Simulation summary

Crystal	Symmetry	Functional	Remark	Longitudinal velocity of sound [km s⁻¹]	Shear-wave speed [km s⁻¹]	Characteristic Debye temperature Θ [K]	measured
PbFCl-type BaClF	-	BEEF-vdW	-	3.73	2.02	230	-
rhombohedral Bi2Te3	#166	r2SCAN+D4	-	2.55	1.50	145	longitudinal speed of sound = 2600 m/s, or 2.6 km/s (bulk reference value), transverse speed of sound = 1.55 km/s (polycrystal, 300 K, resonant ultrasound), Debye temperature = 155 K (calorimetric, near 0 K, from T^3 law)
face-centered cubic Pt	-	AM05	-	4.17	1.74	238	longitudinal speed of sound = 3.96 km/s (298 K), transverse speed of sound = 1730 m/s (293 K), Debye temperature = 225 K
α-Al2O3	R-3c	SCAN	-	11.0	6.49	1049	longitudinal speed of sound = 10.8 km/s (α-corundum structure, polycrystal, bulk density 3.987 g/cm3), transverse speed of sound = 6360 m/s (ceramic, sample density 3.80 g/cm3), Debye temperature = 1034 K (corundum)
CrB-type NbB	-	revPBE	-	8.35	5.14	745	Debye temperature = 566 K (calorimetric, traces of Nb3B2, low-temperature specific heat)
rhombohedral B4C	#166	rev-vdW-DF2	-	13.6	8.39	1409	longitudinal speed of sound = 13.3 km/s (ceramic, elastic shock wave velocity), transverse speed of sound = 8.897 km/s (polycrystal, ultrasonic), Debye temperature = 1370 K (calorimetric)
PdPb2	I4/mcm	PBE+D3	-	2.92	1.33	155	Debye temperature = 147 K (single crystal, calorimetric, normal-state low-temperature specific heat)
hcp Y	P63/mmc	rev-vdW-DF2	-	3.97	2.23	232	longitudinal speed of sound = 4.28 km/s (α), transverse speed of sound = 2420 m/s, or 2.42 km/s (α), Debye temperature = 256 K (calorimetric)
LaPd2As2	#139	revPBE+D3	-	4.54	2.31	289	Debye temperature = 261 K (calorimetric, low-temperature specific heat)
fluorite CaF2	-	vdW-DF3-opt2	-	6.64	3.61	501	longitudinal speed of sound = 6.655 km/s (fluorite, 298 K, Hill average of single-crystal constants, pulse ultrasonic), transverse speed of sound = 3.62 km/s (fluorite, isotropic polycrystalline average), Debye temperature = 470 K (calorimetric, Debye fit near T = 0.3 theta)
FeO	#225	LDA	-	6.92	3.43	547	longitudinal speed of sound = 6.35 km/s (rock salt, polycrystal), transverse speed of sound = 3.06 km/s (rock salt, polycrystal), Debye temperature = 494 K (cubic, 298 K, from elastic constants, Fe1-xO, velocity of sound)
thiospinel CuV2S4	-	optB86b-vdW	-	5.85	2.83	371	-
GdRh	#221	LDA	-	3.83	1.58	199	Debye temperature = 198 K (CsCl type, polycrystal, calorimetric, heat pulse calorimetry)
C15 HfZn2	-	optB86b-vdW	-	4.35	2.40	315	Debye temperature = 289 K (calorimetric, low-temperature thermal measurement)
SmPd2Al3	#191	r2SCAN+D4	-	5.55	3.12	397	-
chalcopyrite CuInS2	#122	BEEF-vdW	-	4.51	2.32	272	Debye temperature = 273 K (roquesite, extrapolated to 0 K)
Ti2CS MAX phase	-	r2SCAN	-	8.99	5.50	778	longitudinal speed of sound = 8200 m/s (polycrystal), transverse speed of sound = 5.2 km/s (hexagonal 211 MAX phase, ceramic, 300 K, ultrasonic echo-pulse), Debye temperature = 611 K (211 MAX phase, calorimetric)
rutile NiF2	P42/mnm	revPBE+D3	D3 may have made this false	5.77	2.79	401	longitudinal speed of sound = 6.147 km/s (rutile, 300 K, isotropic Hill average from single-crystal elastic constants, ultrasonic pulse), transverse speed of sound = 3.088 km/s (rutile, 300 K, isotropic Hill average from single-crystal elastic constants, ultrasonic pulse), Debye temperature = 461.9 K (rutile, 300 K, from elastic constants, from Hill average sound velocities at room temperature, ultrasonic pulse)
TmNi2B2C	#139	vdW-DF2	-	5.63	2.87	423	TmNi2B2C (phase not stated): Debye temperature = 320 K (1.5 to 400 K, calorimetric, specific heat)
vulcanite CuTe	#59	r2SCAN	-	2.26	1.30	137	-
NiO	Fm-3m	optB88-vdW	-	6.73	3.43	542	longitudinal speed of sound = 6.6 km/s (293 K), transverse speed of sound = 3.68 km/s (293 K), Debye temperature = 579 K (298 K, from elastic constants, sound velocities)
A15 Nb3Sn	#223	LDA	-	5.08	2.05	265	Debye temperature = 228 K (A15, calorimetric, specific heat)
rock-salt PbTe	#225	PBE+D3	-	3.09	1.80	173	longitudinal speed of sound = 2.91 km/s (300 K, ultrasonic pulse-echo), transverse speed of sound = 1600 m/s (NaCl type), Debye temperature = 130 K (calorimetric)
B20 FeGe	-	vdW-DF-cx	-	5.94	3.28	472	Debye temperature = 390 K (cubic B20, single crystal, calorimetric, low-temperature specific heat)